Computed values

crystal, space group, case, functional, remark, result, measured
Y2InN3, Immm, -, PBEsol, -, cell volume per atom 13.8 Å³ per atom, -
ordered Sn0.3Si0.7, "R3m, No. 160", -0.8% isotropic strain within the (0001) plane, GFN1-xTB (tight binding), -, strain energy per atom 1.365 meV per atom; average in-plane stress (σ_xx + σ_yy)/2 (tensile > 0) -1.112 GPa, -
GeSi3C3Sn, "Pm, No. 6", "uniaxially strained by +1.5% along [001], zero transverse strain", LDA, -, DOS within ~0.4 eV of E_F 0.102 states/eV per atom; strain energy per atom 2.965 meV per atom; uniaxial stress σ (positive in tension) 4.614 GPa, -
ordered TiGa0.25Al0.75, "Pmmm, No. 47", -, PBE, -, min. optical phonon freq. at Γ (imag. as negative) 128.4 cm⁻¹, -
ordered GaTe0.5Se0.5, "P-6m2, No. 187", uniaxial [1-100] strain of -0.8%, HSE06@PBE, -, computed E_g^dir 0.821 eV, "GaTe0.5Se0.5 (alloy, monoclinic, C2/m): band gap 1.8 eV (nanostructure, photoluminescence)"
Sn3SiGe2, Imm2, -1% biaxial strain in the (001) plane, PBE, doubtful, DOS within ~0.2 eV of E_F 0.103 states/eV per atom, -
ordered Rb0.5Na0.5O4I, "R-3m, No. 166", -, PBEsol, -, theoretical density 3.881 g/cc; lattice parameter a 5.963 Å; mean distance d_avg of the 2 nearest atoms from the Rb site 2.854 Å, -
HfZrO4, Pc, "+1.5% biaxial strain in the (100) plane, other dimensions held", rev-vdW-DF2, -, computed E_g 4.03 eV, -
Hf2LaKO6, "Pmm2, No. 25", -, SevenNet-0 (machine-learned potential), without LO-TO splitting, top zone-centre optical mode 748 cm⁻¹, -
ordered In0.5Al0.5N, "P3m1, No. 156", -, PBE, -, cell volume per atom 13.3 Å³ per atom, -
InSi2PO8, "I-4m2, No. 119", -, vdW-DF-C09, -, formation enthalpy -1.78 eV per atom, -
Ga2Al2Ni7, "P-6m2, No. 187", -, PET-OMat-S (machine-learned potential), -, min. optical phonon freq. at Γ (imag. as negative) -63.62 cm⁻¹, -
AlIn2P2As, "P3m1, No. 156", -, GFN1-xTB (tight binding), without LO-TO splitting, top zone-centre optical mode 409 cm⁻¹, -
ScGaLu2Se6, "P-6m2, No. 187", -, MACE-MPA-0 (machine-learned potential), -, C44 28.31 GPa; Poisson's ratio (Voigt–Reuss–Hill average) 0.350; v_L (polycrystal) 3.764 km/s; aggregate shear-wave velocity V_S 1.807 km/s; elastic Debye temperature θ_D 202.3 K, -
GaInNAs, "R3m, No. 160", -, PBE, -, cell volume per atom 19.8 Å³ per atom, -
ordered Si0.5Ge0.5, "R-3m, No. 166", -, Tersoff (force field), -, cell volume per atom 21.3 Å³ per atom, -
BiI3 (bismuth iodide), -, freestanding sheet, HSE06, -, computed E_g 3.27 eV, -
ordered GeSe0.75Te0.25, "Pm, No. 6", -1.2% isotropic strain within the (001) plane, LDA, doubtful: it relaxed to a cell whose proportions differ from the given one's by over 8%, strain energy per atom 2.420 meV per atom; average in-plane stress (σ_xx + σ_yy)/2 (tensile > 0) -1.273 GPa, -
In2SbBi, "P4mm, No. 99", pressurized to 6 GPa, r²SCAN+D3(BJ), -, D(E_F) 0.225 states/eV per atom; average Fermi velocity 6.889 10⁵ m/s, -
PtS (platinum monosulfide), "P42/mmc, No. 131", -, WC, -, cell volume per atom 18.5 Å³ per atom, volume 18.36 Å³/atom (diffraction)
wurtzite magnesia, "P63mc, No. 186", -, PBEsol, -, theoretical density 2.820 g/cc; avg. NN distance r_NN 1.976 Å; lattice parameter a 3.303 Å; c lattice constant 5.025 Å; shortest interatomic distance involving Mg 1.976 Å, "MgO (magnesia, Fm-3m): density 3.58 g/cm³"
HfCrAgS4, "P2/m, No. 10", "uniaxially strained by +1.6% along [100], zero transverse strain", PET-OMat-S (machine-learned potential), -, strain energy per atom 1.807 meV per atom; uniaxial stress σ (positive in tension) 1.742 GPa, -
Ge3C, P-4m2, +2.4% biaxial strain in the (110) plane, MACE-MPA-0 (machine-learned potential), -, strain energy per atom 7.585 meV per atom; average in-plane stress (σ_xx + σ_yy)/2 (tensile > 0) 2.891 GPa, -
layered LiMoO2, R-3m, -, LAK, -, DOS within ~0.2 eV of E_F 0.247 states/eV per atom; average Fermi velocity 6.731 10⁵ m/s, -
Sn3S5Se, "P3m1, No. 156", -2.25% isotropic strain within the (0001) plane, PBE+D3(BJ), -, electron effective mass 0.36 m0, -
Cs2Sb2Ni2O7, "P-3m1, No. 164", -, r²SCAN, -, largest atomic spin magnetic moment 1.850 Bohr magnetons, -
ordered Ge0.5Si0.5O2, "I-4, No. 82", -, rigid-ion Morse (force field), doubtful, cell volume per atom 18.9 Å³ per atom, -
In2CdMg2SiO8, "Cm, No. 8", -0.8% isotropic strain within the (001) plane, r²SCAN, -, strain energy per atom 1.207 meV per atom; average in-plane stress (σ_xx + σ_yy)/2 (tensile > 0) -1.864 GPa, -
VWN2, "P3m1, No. 156", shear strain of +1.8% between the [1-100] and [11-20] directions, r²SCAN, -, computed E_g 0.00 eV, -
Ta2ScLuSe8, "Cm, No. 8", -3% isotropic strain within the (010) plane, PBE, -, orientationally averaged effective hole mass (harmonic average) 0.414 m0; strain energy per atom 12.57 meV per atom; average in-plane stress (σ_xx + σ_yy)/2 (tensile > 0) -2.499 GPa, -
TiWO5, Pmc21, -, HSEsol, -, computed E_g^dir 3.591 eV, -
Sn2Cd2C3, "R3m, No. 160", -, SevenNet-l3i5 (machine-learned potential), -, formation enthalpy 0.99 eV per atom, -